DFT results

According to revPBE+D3, cubic strontium titanium oxide [Pm-3m, no. 221] has a cell parameter a of 3.911 angstrom. In experiments on it, a = 3.904 Å (cubic perovskite).
At the DFT-r2SCAN level, orthorhombic europic fluoride shows a volume of 13.0 Å³/atom. When it is measured, the volume is 12.74 Å³/atom (diffraction).
According to r²SCAN+D4, chalcopyrite cadmium silicon diarsenide [I-42d, no. 122] has a ΔEf of -0.20 eV/atom. As measured, it has a formation enthalpy of -74.5 kJ/mol, or -0.193 eV/atom.
According to r²SCANh, Dy2O3 [Ia-3] (on the r2SCAN structure) (remark: 4f levels left out) has a calculated bandgap of 5.29 eV. Experiment gives Dy2O3 (Ia-3) a band gap of 5.0 eV.
According to PBE0, V5Ge3 [I4/mcm, no. 140] (remark: in its own antiferromagnetic order) has a net spin moment of 0.00 μB/atom.
According to PBE+D3, Reuss's bound, as under hydrostatic pressure, argutite (germanium oxide) has a K0 of 210 GPa. Measurements on it find a bulk modulus of 258 GPa (argutite, isothermal).
According to r²SCAN0, rock salt barium monotelluride [Fm-3m, no. 225] has a ΔEf of -2.27 eV/atom. In the lab, it shows a formation enthalpy of -269.6 kJ/mol.
At the r²SCAN+rVV10 level, tetragonal Heusler Rh2FeSn shows a local spin moment on Rh of 0.43 Bohr magnetons and a local spin moment on Fe of 3.37 Bohr magnetons.
At the PBE+U level, ErVO4 (erbium vanadate) [I41/amd, no. 141] (remark: 4f levels left out) shows a calculated bandgap of 2.96 eV.
According to BLYP, Si (elemental silicon) has an ε_inf of 12.6. As measured, it has an electronic permittivity of 11.9 (300 K).
At the DFT (LDA) level, β-Bi2Mo2O9 shows a calculated bandgap of 2.43 eV. In the lab, it shows a band gap of 3.1 eV.
At the HSE06+D3 level, galenobismutite (PbBi2S4) shows a calculated bandgap of 1.60 eV.
At the AM05 level, L21 Ni2ZrAl shows a volume of 13.9 Å³/atom.
At the r²SCAN+D3 level, xenotime-type lutetium(III) phosphate shows an isotropic modulus of rigidity of 76.8 GPa, an orientation-averaged Young's modulus of 200 GPa, a Poisson coefficient ν in the isotropic approximation of 0.301, an elastic stiffness constant C11 of 316 GPa, an elastic stiffness constant C12 of 34.0 GPa and an elastic stiffness constant C13 of 109 GPa. Experimentally, it has a shear modulus of 73.3 GPa (Hill average of elastic constants measured by Brillouin scattering), a Young's modulus of 192.1 GPa (Hill average of elastic constants measured by Brillouin scattering), a Poisson's ratio of 0.31 (Hill average of elastic constants measured by Brillouin scattering), a C11 of 320 GPa (Brillouin scattering), a C12 of 36 GPa (Brillouin scattering) and a C13 of 115 GPa (Brillouin scattering).
At the revPBE level, MnBr2 (manganese dibromide) [P-3m1, no. 164] (remark: it relaxed far from the starting structure) shows a cell parameter a of 3.939 angstrom and a cell length c of 8.634 angstrom. As measured, it has a = 3.868 Å (CdI2 type).
At the revPBE level, diaoyudaoite (sodium β-alumina) shows a volume of 11.1 Å³/atom. Measurements on it find a volume of 10.53 Å³/atom (diffraction).
According to DFT (LDA), TmIn3 [Pm-3m] has a volume of 22.4 Å³/atom. In the lab, it shows a volume of 23.53 Å³/atom (diffraction).
At the r²SCAN+D3 level, beryllonite (sodium beryllium phosphate) shows a static dielectric constant of 6.2.
At the DFT-PBEsol level, rock salt ytterbium(III) phosphide shows a K0 of 73 GPa. Measurements on it find a bulk modulus of 104 GPa (295 K, synchrotron powder X-ray diffraction under pressure).
At the LAK level, rock salt silver monobromide shows a longitudinal wave velocity vl of 3.06 km/s, a transverse elastic wave velocity of 1.31 km/s and a characteristic Debye temperature Θ of 148 K. Measurements on it find a longitudinal speed of sound of 3.06 km/s (low temperature, LA phonon velocity near zone centre) and a Debye temperature of 145 K (single crystal).
According to rVV10, Cu2MgSiS4 [Pmn21, no. 31] has a ΔEf of -0.76 eV/atom.
At the optB88-vdW level, Cs3Nb2AsSe11 [Cc] shows a ΔEf of -0.81 eV/atom.
At the DFT-r2SCAN level, filled skutterudite CeFe4P12 [Im-3, no. 204] shows a calculated bandgap of 0.55 eV. When it is measured, the band gap is 0.13 eV (filled skutterudite, single crystal, fit to activated behaviour).
According to HSE06+D3, Sr2CuO2Cl2 (SCOC) [I4/mmm, no. 139] has a volume of 16.9 Å³/atom. As measured, it has a volume of 17.63 Å³/atom (diffraction).
According to r²SCAN+rVV10, spinel ZnCr2S4 [Fd-3m] has a K0 of 100 GPa. Experiment gives it a bulk modulus of 96 GPa (300 K, synchrotron powder XRD in a diamond anvil cell with helium).
At the B3LYP level, K2CuNbS4 [Fddd, no. 70] shows a calculated bandgap of 3.41 eV.
According to r²SCAN0, aragonite-type strontium carbonate has a ΔEf of -2.49 eV/atom. Measurements on SrCO3 (Pnma) find a formation enthalpy of -2.5291 eV/atom (298 K).
At the LC-ωPBE level, KCu4AsS4 [P21] (on the r2SCAN structure) shows a calculated smallest direct band-gap energy Eg,dir of 6.85 eV.
According to rev-vdW-DF2, GdPd3 [Pm-3m, no. 221] has a ΔEf of -0.87 eV/atom. In experiments on it, the formation enthalpy is -319 kJ/mol (powder, direct synthesis calorimetry).
According to r²SCAN0, tetragonal barium titanium oxide [P4mm, no. 99] (on the r2SCAN structure) has a calculated bandgap of 4.36 eV. Experimentally, it has a band gap of 3.4 eV.
At the B3LYP level, KI (potassium iodide) [Fm-3m, no. 225] shows an elastic stiffness constant C33 of 22.1 GPa, an elastic stiffness constant C44 of 4.2 GPa and an elastic stiffness constant C66 of 4.2 GPa. Measurements on it find a C44 of 3.73 GPa (NaCl type, single crystal, 298 K, adiabatic).
At the OFR2 level, pyrite-type NiSe2 [Pa-3] shows a cell parameter a of 5.861 angstrom. When it is measured, a = 5.96 Å (pyrite).